As measured, MoN (P63mc) has a shear modulus of 190 GPa (ultrasonic sound velocities). orthorhombic MoN in Cmce was studied in DFT-r2SCAN, where its shear modulus μ equals 193 GPa and its tensile modulus equals 487 GPa.
tetragonal ScHfAsP in P4/nmm was studied in r2SCAN+rVV10, where its shear modulus μ equals 78 GPa and its tensile modulus equals 193 GPa.
When BaSnO3 (Pm-3m) is measured, the shear modulus is 99.9 GPa (cubic, ceramic, 298 K, about 95% dense) and the Young's modulus is 244 GPa (powder, ultrasonic pulse-echo). cubic BaSnO₃ was studied in DFT-r2SCAN, where its shear modulus μ equals 103 GPa and its tensile modulus equals 253 GPa.
In experiments on Te (P3121), the shear modulus is 16 GPa (trigonal) and the Young's modulus is 41.2 GPa (291 K). trigonal Te in P3121 was studied in r2SCAN+rVV10, where its shear modulus μ equals 16 GPa and its tensile modulus equals 39 GPa.
Within DFT-r2SCAN, monoclinic LiCaAlN₂ in P2₁/c is found to have a shear modulus μ of 97 GPa and a tensile modulus of 228 GPa.
Within DFT-r2SCAN, monoclinic Ca₂Pd₂Ga in C2/c is found to have a shear modulus μ of 30 GPa and a tensile modulus of 78 GPa.
monoclinic Hf₇TeO₁₆ in Pc was studied in DFT-r2SCAN, where its shear modulus μ equals 92 GPa and its tensile modulus equals 237 GPa.
Ra2P2S6 in P21/c was studied in r2SCAN+rVV10, where its shear modulus μ equals 15 GPa and its tensile modulus equals 38 GPa.
monoclinic TiSi₈N₁₂ in Pm was studied in DFT-r2SCAN, where its shear modulus μ equals 107 GPa and its tensile modulus equals 279 GPa.
rhombohedral NaBa₆Nb(BO₃)₆ in R-3 was studied in r2SCAN+rVV10, where its shear modulus μ equals 36 GPa and its tensile modulus equals 92 GPa.
Within DFT-r2SCAN, orthorhombic AgFeSe₂ in Ibam is found to have a shear modulus μ of 13 GPa and a tensile modulus of 33 GPa.
Within DFT-r2SCAN, PdTa4S8 in P63/mmc is found to have a shear modulus μ of 41 GPa and a tensile modulus of 105 GPa.
Within DFT-r2SCAN, tetragonal CsLaIr₄Si₄ in P4/mmm is found to have a shear modulus μ of 52 GPa and a tensile modulus of 127 GPa.
Within r2SCAN+U, rhombohedral Cr₃MoO₆ in R3 is found to have a shear modulus μ of 103 GPa and a tensile modulus of 268 GPa.
Pr2IrAg in P4/mmm was studied in DFT-r2SCAN, where its shear modulus μ equals 20 GPa and its tensile modulus equals 55 GPa.
Within r2SCAN+rVV10, triclinic Pt₇AuSb₁₆ in P-1 is found to have a shear modulus μ of 63 GPa and a tensile modulus of 160 GPa.